{"formula": "Pb2AlBiO6", "sg": "Fm-3m, no. 225", "case": "P = 4 GPa", "xc": "GGA-PBE", "average volume per atom [Å³ per atom]": 13.2}
{"formula": "MgTiO3", "sg": "R-3c", "case": "at 6 GPa", "xc": "GGA-PBEsol", "average volume per atom [Å³ per atom]": 9.9, "experiment": "MgTiO3 (R-3) at ambient pressure: volume = 10.25 Å³/atom (diffraction)"}
{"formula": "Zn8Se7Te", "sg": "R3m, no. 160", "case": "uniaxial strain ∥ [0001]: +1.5%, transverse dimensions constant", "xc": "GGA-PBEsol", "E(ε) − E(0) [meV/atom]": 1.605, "axial stress under uniaxial loading (tensile positive) [GPa]": 1.665}
{"formula": "Sc2GaN3", "sg": "P-3m1, no. 164", "case": "P = 3 GPa", "xc": "SevenNet-l3i5 (machine-learned potential)", "lowest ω_opt(Γ) (< 0 if imaginary) [1/cm]": 83.51}
{"formula": "VMn2Rh3Ge3", "sg": "Ima2, no. 46", "xc": "GGA-PBE", "formation energy per atom [eV/atom]": -0.34}
{"formula": "W4Se7Te", "sg": "P3m1", "case": "-3.6% biaxial strain in the (0001) plane, other dimensions held", "xc": "revPBE", "theoretical direct gap Eg,dir [eV]": 1.052}
{"formula": "Zn5S3Se2", "sg": "R3m, no. 160", "case": "uniaxially strained by +2.4% along [1-100]", "xc": "Stillinger-Weber (force field)", "average volume per atom [Å³ per atom]": 21.2}
{"formula": "Zn7S4Se3", "sg": "R3m, no. 160", "case": "43% unlike-species pairs, R3m ordering", "xc": "GGA-PBEsol", "formation energy per atom [eV/atom]": -0.74}